DFT results

| crystal | space group | case | functional | remark | calculated minimum vertical band gap [eV] | lab value |
|---|---|---|---|---|---|---|
| NaBr2F | P4/mmm | at 1 GPa | PBEsol0 | - | 2.425 | - |
| Sn2SSe | Amm2 | at 0.5 GPa | DFT (r2SCAN) | - | 0.742 | - |
| Ga6P5As | P-4m2 | +0.5% uniaxial strain along [100] | HSE06@PBE | - | 2.130 | - |
| α-NaAlO2 | - | +1% uniaxial strain along [1-100] | PBE0@PBE | - | 7.118 | - |
| ScGaO3 | P6_3/mmc | - | PBE0 | - | 5.585 | - |
| Li2TiO3 | C2/c | - | PBEsol+U | - | 2.856 | - |
| ordered Sn0.5Ge0.5Se2 | - | two-dimensional structure, -1.2% biaxial strain in its plane | DFT (LDA) | doubtful: the gap is so narrow that the bands may be crossed or inverted | 0.238 | - |
| SnGeSi2O8 | C2 | - | HSE06@PBE | - | 5.132 | - |
| LaScO3 | P63/mmc | +3% uniaxial strain along [0001], other dimensions held | DFT-PBE | - | 3.312 | unstrained LaScO3 (Pnma): band gap = 6.0 eV (onset of optical conductivity) |
| CdB2HfO6 | R-3 | +0.8% biaxial strain in the (0001) plane | DFT-PBEsol | - | 4.401 | - |
| PbZrO3 | Amm2 | +2.25% shear strain between [001] and [010] | HSE06@PBE | - | 3.946 | - |
| ordered RuGe0.75Si0.25 | R3 | - | hybrid DFT (HSE06) | doubtful: the step to a band edge, which was taken from another method's bands, may not hold here | 0.781 | - |
| ordered Cd0.5Zn0.5Te | R3m | -1% biaxial strain in the (0001) plane | PBE+rVV10L | - | 0.576 | - |
| ordered In0.375Ga0.625Se0.75S0.25 | P3m1 | - | DFT (LDA) | - | 0.583 | - |
| half-Heusler TaFeSb | - | - | GW (G0W0 from PBE) | - | 1.095 | - |
| Lu2Sn2O7 | C2/m | - | HSE06@PBE | - | 4.489 | - |
| zinc-blende GaSb | F-43m | - | DFT (r2SCAN) | - | 0.389 | band gap = 0.75 eV (zincblende, 300 K, direct) |
| ordered W0.5Mo0.5Se0.5Te1.5 | P3m1 | -1% biaxial strain in the (0001) plane | DFT (LDA) | - | 0.781 | - |
| Ba2PbTiO6 | P4mm | - | hybrid DFT (HSE06) | - | 2.519 | - |
| Li3AsO4 | Pmn2_1 | +0.5% biaxial strain in the (001) plane | HSE06@PBE | - | 6.159 | - |
| PbFCl-type SrFCl | - | - | hybrid DFT (HSE06) | - | 7.337 | - |
| PbBr4 | P-43m | on the lattice of SnBr4 | r2SCAN+D3(BJ) | - | 0.829 | - |
| ordered Ba0.5Sr0.5Hf0.5Ti0.5O3 | Pmmm | - | DFT-PBEsol | - | 2.443 | - |
| ordered InGa0.5Al0.5O3 | R3 | -0.8% biaxial strain in the (0001) plane | PBE0@PBE | - | 4.416 | - |